1. ZrAuAl [F-43m, cubic]: DFT-r2SCAN E(ZrBeSi-type) − E(this structure) 1 meV per atom
2. CoNi2B [Pnma, orthorhombic]: DFT-r2SCAN site magnetic moment (max.) 1.51 μB, saturation magnetic polarisation Js 0.61 T, absolute spin polarisation at the Fermi level 38 %, energy change from FM to the most stable non-FM ordering 14 meV per magnetic atom
3. TaMo2N3 [Pmn21, orthorhombic], spin-paired calculation: DFT-r2SCAN B0 348 GPa
4. BaY3InSi2 [P21/c, monoclinic]: DFT-r2SCAN E_f -0.7 eV per atom
5. TiW2O7 [Imm2]: r2SCAN+U+rVV10 volume 13 Å³ per atom
6. Zn2Fe7O12 [C2/m, monoclinic]: r2SCAN+U modulus of rigidity (G) 70 GPa, elastic modulus (E) 187 GPa
7. Rb7InGe8Te12 [R3, rhombohedral]: r2SCAN+rVV10 E_f -0.5 eV per atom
8. Cu3HfO5 [P21/c, monoclinic]: DFT-r2SCAN volumetric mass density 7.53 g/cm^3, ΔE vs. competing phases 47 meV per atom, E_coh 5.32 eV per atom
9. Ni3Fe8TeO18 [P3, trigonal]: r2SCAN+U (remark: the magnetic order is undecided) site magnetic moment (max.) 3.96 μB, saturation magnetic polarisation Js 0.08 T, energy change from FM to the most stable non-FM ordering -173 meV per magnetic atom
10. Ag2NbO3 [P-3, trigonal]: DFT-r2SCAN net magnetic moment μ 0.0 μ_B/atom
11. C2NF3 [R3m, rhombohedral]: HSE06+D3 volume 17 Å³ per atom
12. InVO3 [R3c]: r2SCAN+U net magnetic moment μ 0.4 μ_B/atom
13. BaY2Te4 [P2/m, monoclinic], spin-paired calculation: DFT-r2SCAN volumetric mass density 4.95 g/cm^3, E_coh 4.58 eV per atom
14. LaCo4Al [Cmmm]: r2SCAN with spin-orbit coupling in second variation μ_orb of the most magnetic atom (r2SCAN) 0.078 μB
15. Fe5Si3 [Cmmm, orthorhombic]: DFT-r2SCAN volume 10 Å³ per atom; vs experimental value: Fe5Si3 (P63/mcm): volume 11.58 Å³/atom (diffraction)
16. RuVO5 [C2/c, monoclinic]: r2SCAN+rVV10 volume 14 Å³ per atom